Calculated properties

Task: estimate the PBE result for LaFe4Al8 in I4/mmm.
Answer: unit cell dimension a 8.841 angstrom and c-axis lattice parameter 5.042 angstrom
As measured, LaFe4Al8 (I4/mmm) has a = 8.82 Å (ThMn12 type, X-ray diffraction).

Q: What does PBE+D3(BJ) give for Bi$_2$TeI in #166 ((0001)-plane biaxial strain: -1.5%)?
A: The unit cell dimension a is 4.329 angstrom, the c-axis lattice parameter is 53.52 angstrom, the ρ is 7.712 g/cc, the mean nearest-neighbour (NN) spacing is 3.095 angstrom, the shortest I nearest-neighbour distance is 3.270 angstrom and the d$_{max}$ from I to its first coordination shell is 3.270 angstrom.
When unstrained Bi2TeI (R-3m) is measured, a = 4.38 Å (XRD).

Q: What does PBEsol give for CaCu5-type LaCo5 in P6/mmm (+0.8% biaxial strain in the (11-20) plane)?
A: The unit cell dimension a is 4.943 angstrom, the c-axis lattice parameter is 3.956 angstrom, the ρ is 8.684 g/cc, the mean nearest-neighbour (NN) spacing is 2.493 angstrom, the shortest Co nearest-neighbour distance is 2.417 angstrom and the d$_{max}$ from Co to its first coordination shell is 2.472 angstrom.
Measurements on unstrained LaCo5 (CaCu5 type, P6/mmm) find a density of 8.05 g/cm³. Measurements on unstrained LaCo5 (P6/mmm) find a = 5.105, c = 3.966 Å.

Task: estimate the PBE result for CrB-type CaSi in Cmcm (-1% uniaxial strain along [010]).
Answer: unit cell dimension a 4.556 angstrom, cell length b 10.66 angstrom, c-axis lattice parameter 3.909 angstrom, ρ 2.385 g/cc, mean nearest-neighbour (NN) spacing 2.772 angstrom and shortest Ca nearest-neighbour distance 3.092 angstrom
In experiments on CaSi (Cmcm), a = 4.59, b = 10.795, c = 3.91 Å (diffraction, on the paper's own axes). In experiments on unstrained CaSi (orthorhombic, Cmcm), the density is 2.39 g/cm³ (298 K).

Task: estimate the PBEsol result for the nickel palladium silicide NiPdSi$_2$ in #4 (12 GPa).
Answer: unit cell dimension a 4.409 angstrom, cell length b 4.776 angstrom, c-axis lattice parameter 4.528 angstrom, ρ 7.715 g/cc and mean nearest-neighbour (NN) spacing 2.364 angstrom

Task: estimate the r²SCAN result for the gallium aluminum phosphide Ga$_3$AlP$_4$ in #8.
Answer: unit cell dimension a 12.79 angstrom, cell length b 3.858 angstrom, c-axis lattice parameter 6.681 angstrom, ρ 3.682 g/cc, mean nearest-neighbour (NN) spacing 2.361 angstrom and angle between the a and c axes of the conventional cell 100.0 °

Q: What does LDA give for the indium gallium phosphide In$_2$GaP$_3$ in #156?
A: The unit cell dimension a is 4.020 angstrom, the c-axis lattice parameter is 9.885 angstrom, the ρ is 4.707 g/cc and the mean nearest-neighbour (NN) spacing is 2.428 angstrom.

Q: What does r²SCAN give for GaIn$_6$PAs$_6$ in #160?
A: The unit cell dimension a is 4.256 angstrom, the c-axis lattice parameter is 73.14 angstrom, the ρ is 5.382 g/cc and the mean nearest-neighbour (NN) spacing is 2.589 angstrom.

Q: What does PBE give for zinc metavanadate in #5 ((001)-plane biaxial strain: +2.4%) (remark: doubtful: this method may have relaxed the cell to another structure than the given one)?
A: The unit cell dimension a is 10.48 angstrom, the cell length b is 3.744 angstrom, the c-axis lattice parameter is 6.770 angstrom, the ρ is 3.291 g/cc, the mean nearest-neighbour (NN) spacing is 1.758 angstrom and the shortest Zn nearest-neighbour distance is 1.957 angstrom.

Q: What does PBEsol give for intermetallic Ti$_5$Nb in #25 ((001)-plane biaxial strain: -2%)?
A: The unit cell dimension a is 2.721 angstrom, the cell length b is 4.469 angstrom, the c-axis lattice parameter is 8.038 angstrom, the ρ is 5.644 g/cc, the mean nearest-neighbour (NN) spacing is 2.639 angstrom and the shortest Ti nearest-neighbour distance is 2.583 angstrom.

Q: What does PBE+U give for the potassium europium antimonide KEuSb$_3$ in #70?
A: The unit cell dimension a is 9.749 angstrom, the cell length b is 14.46 angstrom and the c-axis lattice parameter is 19.70 angstrom.

Q: What does PBEsol give for the hafnium zirconium nitride Hf$_3$ZrN$_2$ in #38 (-2.4% [001] uniaxial strain)?
A: The unit cell dimension a is 3.253 angstrom, the cell length b is 7.513 angstrom, the c-axis lattice parameter is 7.363 angstrom, the ρ is 12.08 g/cc, the mean nearest-neighbour (NN) spacing is 2.190 angstrom and the shortest Hf nearest-neighbour distance is 2.163 angstrom.

Q: What does PBEsol give for the magnesium nickel titanium oxide MgNiTi$_2$O$_6$ in #146 ((0001)-plane biaxial strain: +1%)?
A: The unit cell dimension a is 5.070 angstrom, the c-axis lattice parameter is 13.64 angstrom, the ρ is 4.508 g/cc, the mean nearest-neighbour (NN) spacing is 1.908 angstrom, the shortest Ti nearest-neighbour distance is 1.872 angstrom and the d$_{max}$ from Ti to its first coordination shell is 2.103 angstrom.

Q: What does PBEsol give for carborundum in #8?
A: The unit cell dimension a is 9.948 angstrom, the cell length b is 2.872 angstrom, the c-axis lattice parameter is 6.231 angstrom, the ρ is 3.011 g/cc, the mean nearest-neighbour (NN) spacing is 1.780 angstrom and the angle between the a and c axes of the conventional cell is 96.52 °.
When SiC (mixed 4H and 6H, P63mc) is measured, the density is 3.21 g/cm³ (ceramic, sintered with 1.5 wt% C added, about 0.6 wt% O in powder).

Q: What does PBE give for Zr$_3$Hf$_3$CN$_5$ in #8 (+3% [100] uniaxial strain)?
A: The unit cell dimension a is 12.63 angstrom, the cell length b is 3.177 angstrom, the c-axis lattice parameter is 7.714 angstrom, the ρ is 10.06 g/cc, the mean nearest-neighbour (NN) spacing is 2.268 angstrom and the shortest N nearest-neighbour distance is 2.262 angstrom.

Q: What does PBE+D3(BJ) give for Sb$_2$STe$_2$ in #156 ((0001)-plane biaxial strain: -1.2%)?
A: The unit cell dimension a is 4.092 angstrom, the c-axis lattice parameter is 29.11 angstrom, the ρ is 6.263 g/cc, the mean nearest-neighbour (NN) spacing is 2.907 angstrom, the shortest Te nearest-neighbour distance is 2.954 angstrom and the d$_{max}$ from Te to its first coordination shell is 3.155 angstrom.